NpInPbBr₆ (space group P3̄1c) / r2SCAN+U / dNN(Np–Br): 2.92 Å / dNN(Pb–Br): 3.03 Å / dNN(In–Br): 3.31 Å
M-niobia / r²SCAN / electron effective mass: 0.56 m₀ [experimental value: Nb2O5 (phase not stated): electron mass 3 m_e (density-of-states)]
vanadia (V₂O₅) (space group P1̄) / r²SCAN / elastic shear modulus: 22.7 GPa / E: 59.8 GPa / Poisson's coefficient ν: 0.32 / crystallographic density Dx: 3.17 g/cc / bulk modulus: 47.7 GPa / Ranganathan–Ostoja-Starzewski anisotropy index: 2.5 [experimental value: V2O5 (Pmmn): density 3.357 g/cm³, bulk modulus 50 GPa]
Ti₂Ba₂O₅ (space group Imma) / r²SCAN / Curie temperature: 384 K / magnetic transition temperature (MFA): 591 K / asymptotic Curie temperature: 587 K / magnon bandwidth W: 757 meV
MnCs₂Po₂S₆ (space group P6₃/mcm) / r2SCAN+rVV10 / magnitude of ms(Mn) with SOC: 4.39 μ_B / total spin moment (SOC included): 4.97 μB per formula unit
Sn₃Y₂Pb₃S₁₂ (space group Pmc2₁) / r2SCAN shifted to the HSE06 gap / refractive index n along [100] at λ = 589 nm: 3.17 / n (E ∥ b, λ = 589 nm): 3.31 / refractive index at 589 nm for light polarized along c: 3.34
C₂₀H₂₂CdN₈O₆ (space group P1̄) / r2SCAN+rVV10 / distance to the convex hull: 315 meV per atom / cohesive energy: 4.75 eV per atom / crystallographic density Dx: 1.78 g/cc
NiCoSi (space group Pnma) / r²SCAN / number of electrons in occupied 3d states per Co atom: 7.9 / band center ε_3d − EF of occupied Co states: -2.38 eV / number of electrons in occupied 3d states per Ni atom: 8.9 / band center ε_3d − EF of occupied Ni states: -2.70 eV / number of electrons in occupied 3p states per Si atom: 3.1 / band center ε_3p − EF of occupied Si states: -5.07 eV
vanadium metal (V) (space group P6₃/mmc) / r²SCAN / calculated Eg: 0.00 eV [experimental value: V (Im-3m): band gap 0 eV (a metal, no gap)]
MgCsH₃ (space group R3̄m) / r²SCAN / bulk modulus B: 25 GPa
YZn11Ga (space group C2/m) / r²SCAN / E_form: -0.19 eV per atom
Sc3CrS6 (space group R-3) / r2SCAN shifted to the HSE06 gap / refractive index extrapolated to infinite wavelength: 2.80 / high-frequency dielectric constant: 7.85 / real part of the complex refractive index at 589 nm: 3.47 / long-wavelength birefringence: 0.024 / birefringence Δn at 589 nm: 0.225 / direct absorption edge (α = 1 μm⁻¹): 1.98 eV
Y2PtAl8 (space group P4/mmm) / r²SCAN / lightness (L*): 79 / CIELAB a* (+ red, − green): 0.00 / yellowness (b*): -3 / chroma (C*ab): 3
AlNi₂Ba (space group Pmmn) / r²SCAN / ε″ (interband, 0.5 eV): 43 / ε″ (interband, 0.75 eV): 24 / ε″ (interband, 1 eV): 27 / ε″ (interband, 1.25 eV): 27 / ε″ (interband, 1.5 eV): 19 / ε″ (interband, 2 eV): 15
V₂Co₂PbO₈ (space group I4₁cd) / r2SCAN+U / avg. Bader charge (Pb): 1.49 e / avg. Bader charge (Co): 1.47 e / avg. Bader charge (V): 2.27 e / avg. Bader charge (O): -1.12 e
CuBa₃ (space group Cmcm) / r2SCAN+rVV10 / number of electrons in occupied 5p states per Ba atom: 6.0 / band center ε_5p − EF of occupied Ba states: -14.39 eV / number of electrons in occupied 3d states per Cu atom: 9.9 / band center ε_3d − EF of occupied Cu states: -2.76 eV
Al₃CrSc₂ (space group P6₃/mmc) / r²SCAN / reflectance (λ = 450 nm): 52 % / reflectance (λ = 550 nm): 54 % / reflectance (λ = 633 nm): 56 % / reflectance (λ = 650 nm): 57 %
HfIn₂CaO₆ (space group R3) / r²SCAN / calculated direct band gap: 3.29 eV / calculated band gap with SOC: 3.24 eV
NaCs₂Cl₃ (space group Cmcm) / r2SCAN+rVV10 / c-axis hole effective mass: 0.99 m₀ / a-axis hole effective mass: 11 m₀
Pd₅SrP₂ (space group Immm) / r²SCAN / reflectance (λ = 450 nm): 43 % / reflectance (λ = 550 nm): 47 % / reflectance (λ = 633 nm): 46 % / reflectance (λ = 650 nm): 46 %
LaRbSiS₄ (space group Pnma) / r2SCAN+rVV10 / E(VB) − E(VB−1): 0.00 eV
CoRhGa2 (space group P4/mmm) / r²SCAN / C11: 284 GPa / C12: 138 GPa / C13: 157 GPa / C33: 253 GPa / C44: 103 GPa / C66: 96.8 GPa
GdSrBaSbO₆ (space group P1̄) / r²SCAN / dNN(Sb–O): 1.99 Å / dNN(Gd–O): 2.25 Å / dNN(Sr–O): 2.60 Å / dNN(Ba–O): 2.74 Å
AlAu₅Pd₂ (space group Pbam) / r²SCAN / free-carrier plasma frequency: 5.19 eV / rms electron group velocity at EF: 8.10 ×10⁵ m/s / interconnect figure of merit ρλ: 16.0 ×10⁻¹⁶ Ω m² / plasma frequency along the direction where it is lowest: 4.70 eV / maximum plasma frequency: 5.77 eV / best-axis ρλ: 13.2 ×10⁻¹⁶ Ω m²